Computed values

When CdTe (F-43m) is measured, the volume is 34.01 Å³/atom (diffraction). We ran DFT (PBEsol) on zinc-blende CdTe in F-43m, cubic (remark: doubtful) and found that its mean atomic volume is 34 Å³ per atom. When Sn3As4 in P63/m, hexagonal is calculated with DFT (PBE), the mean atomic volume is 34 Å³ per atom. We ran DFT (PBE) on Ti2Pt2GeSi in R3m (+0.8% biaxial strain in the (0001) plane) and found that its mean atomic volume is 18 Å³ per atom. We ran PET-OMAD-S (machine-learned potential) on PtNi3Si4 in Cmc21 (+1.6% uniaxial strain along [010]) and found that its mean atomic volume is 13 Å³ per atom. When Y2Mn2S7 in Fd-3m, cubic (non-spin-polarized) is calculated with PBE+U, the mean atomic volume is 19 Å³ per atom. When Ta3Ge4Si2 in C2, monoclinic is calculated with rev-vdW-DF2, the mean atomic volume is 16 Å³ per atom. We ran DFT (PBE) on Y2Sc3N5 in Immm, orthorhombic and found that its mean atomic volume is 13 Å³ per atom. When cubic perovskite CaHfO3 in Pm-3m, cubic (external pressure of 8 GPa) is calculated with SevenNet-l3i5 (machine-learned potential), the mean atomic volume is 13 Å³ per atom. We ran DFT (PBE) on WMoN2 in P3m1, trigonal (+1.5% (11-20) biaxial strain) and found that its mean atomic volume is 12 Å³ per atom. We ran DFT (PBEsol) on SnPb2CGe2 in I-4m2, tetragonal and found that its mean atomic volume is 26 Å³ per atom. We ran DFT (PBEsol) on LuLa4Sc3Si4 in C2/m, monoclinic (uniaxial strain ε = -1% along [001]) and found that its mean atomic volume is 25 Å³ per atom. When RbNaLi2Cl6 in Pmm2, orthorhombic is calculated with MACE-MPA-0+D3(BJ) (machine-learned potential) (remark: doubtful: it relaxed to a cell whose proportions differ from the given one's by over 8%), the mean atomic volume is 24 Å³ per atom. When EuSrHfZrO6 in F-43m, cubic (external pressure of 2 GPa) is calculated with MACE-MPA-0+D3(BJ) (machine-learned potential), the mean atomic volume is 14 Å³ per atom. Experiment gives In6Se7 (P21) at ambient pressure a volume of 25.55 Å³/atom (diffraction). We ran PET-OMat-S (machine-learned potential) on In6Se7 in P21/m, monoclinic (external pressure of 1.5 GPa) and found that its mean atomic volume is 26 Å³ per atom. In experiments on SrCl2 (Fm-3m), the volume is 28.30 Å³/atom (diffraction). When SrCl2 in Pnnm, orthorhombic is calculated with WC, the mean atomic volume is 33 Å³ per atom. We ran DFT (PBEsol) on Al2AsSb in R3m, rhombohedral (uniaxial strain ε = -1% along [11-20]) and found that its mean atomic volume is 26 Å³ per atom.